{"compound": "SnGe₃S₈", "space_group": "#12", "method": "DFT-LDA", "remark": "doubtful", "mean electron effective mass [electron masses]": 0.40}
{"compound": "Mo₃AlNi₂", "space_group": "#156", "method": "HSE", "volume [Å³ per atom]": 13.8}
{"compound": "Ir₂Si", "space_group": "#225", "method": "PET-OMat-S (machine-learned potential)", "volume [Å³ per atom]": 15.1}
{"compound": "Ta₂WAl", "space_group": "#123", "method": "LAK", "volume [Å³ per atom]": 17.3}
{"compound": "BeAl₂Te₄", "space_group": "#82", "method": "GGA-PBEsol", "remark": "without LO-TO splitting", "highest zone-center phonon frequency [cm⁻¹]": 461}
{"compound": "wurtzite BeO", "space_group": "#186", "system": "shear strain of +2.25% between the [11̄00] and [112̄0] directions", "method": "r²SCAN", "lowest optical phonon at the zone centre (negative if imaginary) [cm⁻¹]": 337.1, "mean electronic relative permittivity": 2.948, "long-wavelength refractive index (mean over directions)": 1.717, "measured": "unstrained BeO (P63mc): electronic permittivity = 2.9 (from n squared); unstrained BeO (hexagonal, P63mc): refractive index = 1.719 (293 K)"}
{"compound": "Mn₂FeGa", "space_group": "#216", "system": "-1% (001) biaxial strain", "method": "revTPSS", "net magnetic moment [μB per atom]": 1.71, "measured": "unstrained Mn2FeGa (tetragonal Heusler (D0_22-type), I4/mmm): saturation moment per atom = 0.1775 μB (5 K, magnetometry)"}
{"compound": "HfRhPtSi", "space_group": "#119", "system": "same cell size and shape as HfRhPtAl", "method": "optB86b-vdW", "density of states within about 0.2 eV of the Fermi level [states/eV per atom]": 0.970, "mean Fermi velocity [10⁵ m/s]": 2.186}
{"compound": "BeHg₃TeS₃", "space_group": "#160", "method": "optB88-vdW", "remark": "doubtful: the gap is so narrow that the bands may be inverted", "hole mass (harmonic mean over directions) [m_e]": 0.868}
{"compound": "SrIrRhO₆", "space_group": "#149", "method": "GGA-PBEsol", "remark": "without LO-TO splitting", "highest zone-center phonon frequency [cm⁻¹]": 662}
{"compound": "Al₂B₃N₅", "space_group": "#119", "method": "AM05", "mean electronic relative permittivity": 4.780, "long-wavelength refractive index (mean over directions)": 2.186, "birefringence (extraordinary less ordinary index)": -0.022}
{"compound": "RbC", "space_group": "#189", "method": "MACE-MPA-0 (machine-learned potential)", "volume [Å³ per atom]": 27.3}
{"compound": "monoclinic AlNbO4", "space_group": "C2/m", "system": "+2% biaxial strain in the (001) plane", "method": "HSE", "theoretical band gap [eV]": 5.07}
{"compound": "In₂GaAl₂Sb₅", "space_group": "#160", "system": "at p = 1 GPa", "method": "GGA-PBEsol", "lowest optical phonon at the zone centre (negative if imaginary) [cm⁻¹]": 26.42}
{"compound": "RuO2", "space_group": "P42/mnm", "system": "+3% biaxial strain in the (110) plane, other dimensions held", "method": "r²SCAN", "mean distance to the nearest neighbour [Å]": 1.971, "shortest distance from O to its first shell of neighbours [Å]": 1.945, "longest distance from O to its first shell of neighbours [Å]": 2.040}
{"compound": "RbFeO6Cl", "space_group": "P312", "method": "r²SCAN", "remark": "without LO-TO splitting", "highest zone-center phonon frequency [cm⁻¹]": 815}
{"compound": "In₅P₂As₃", "space_group": "#119", "method": "vdW-DF2", "volume [Å³ per atom]": 30.8}
{"compound": "Sn₅Si₃C₂", "space_group": "#160", "method": "HSE", "theoretical band gap [eV]": 0.00}
{"compound": "ThCr2Si2-type LaCo₂Si₂", "space_group": "#139", "method": "WC", "density of states within about 0.2 eV of the Fermi level [states/eV per atom]": 0.776}
{"compound": "Cs₂SICl₃Br₂", "space_group": "#42", "method": "r²SCAN", "lattice constant a [Å]": 10.83, "lattice constant b [Å]": 10.98, "lattice constant c [Å]": 10.42, "density [g/cm³]": 3.702, "mean distance to the nearest neighbour [Å]": 2.745}
{"compound": "Hf2PdAu", "space_group": "Fm-3m", "method": "HSE", "lowest optical phonon at the zone centre (negative if imaginary) [cm⁻¹]": -42.99}
{"compound": "Mg₂In₂O₅", "space_group": "#160", "system": "-1.5% strain applied along the [0001] axis", "method": "r²SCAN", "theoretical band gap [eV]": 1.96}
{"compound": "MgZnCd₂S₃Se", "space_group": "#8", "method": "r²SCAN", "volume [Å³ per atom]": 24.0}
{"compound": "HfNbAg", "space_group": "#129", "method": "GGA-PBEsol", "elastic constant C33 [GPa]": 202.4, "elastic constant C44 [GPa]": 63.59, "Drude plasma energy (mean over directions) [eV]": 5.015, "Drude plasma energy (in the basal plane) [eV]": 5.531, "Drude plasma energy (along c) [eV]": 3.777, "resistivity times mean free path, ρλ (mean over directions) [10⁻¹⁶ Ω m²]": 9.432}
{"compound": "Ta₂RuAl", "space_group": "#71", "system": "same cell size and shape as Mo₂RuAl", "method": "GGA-PBEsol", "resistivity at 300 K [μΩ cm]": 18.2}
{"compound": "Lu₂PdAg", "space_group": "#123", "method": "HSE", "remark": "without LO-TO splitting", "highest zone-center phonon frequency [cm⁻¹]": 126}
{"compound": "ICl₃", "space_group": "#2", "system": "at p = 2 GPa", "method": "HISS", "theoretical band gap [eV]": 3.18}
{"compound": "RuPt₄", "space_group": "#87", "method": "mBEEF", "volume [Å³ per atom]": 14.3}
{"compound": "Fr₆H₂BrCl₃", "space_group": "#8", "system": "+1.5% (100) biaxial strain", "method": "GGA-PBEsol", "volume [Å³ per atom]": 41.5}
{"compound": "InAlMo₂O₈", "space_group": "#164", "system": "-0.5% (0001) biaxial strain", "method": "r²SCAN", "remark": "without LO-TO splitting", "highest zone-center phonon frequency [cm⁻¹]": 1018}
{"compound": "IrRhPt10", "space_group": "I4/mmm", "system": "+3% biaxial strain in the (001) plane", "method": "r²SCAN", "lattice constant a [Å]": 4.034, "lattice constant c [Å]": 22.64, "density [g/cm³]": 20.25, "mean distance to the nearest neighbour [Å]": 2.751, "shortest distance from Rh to its first shell of neighbours [Å]": 2.718, "longest distance from Rh to its first shell of neighbours [Å]": 2.853}
{"compound": "LiPbNO", "space_group": "R3m", "method": "SevenNet-l3i5 (machine-learned potential)", "volume [Å³ per atom]": 15.3}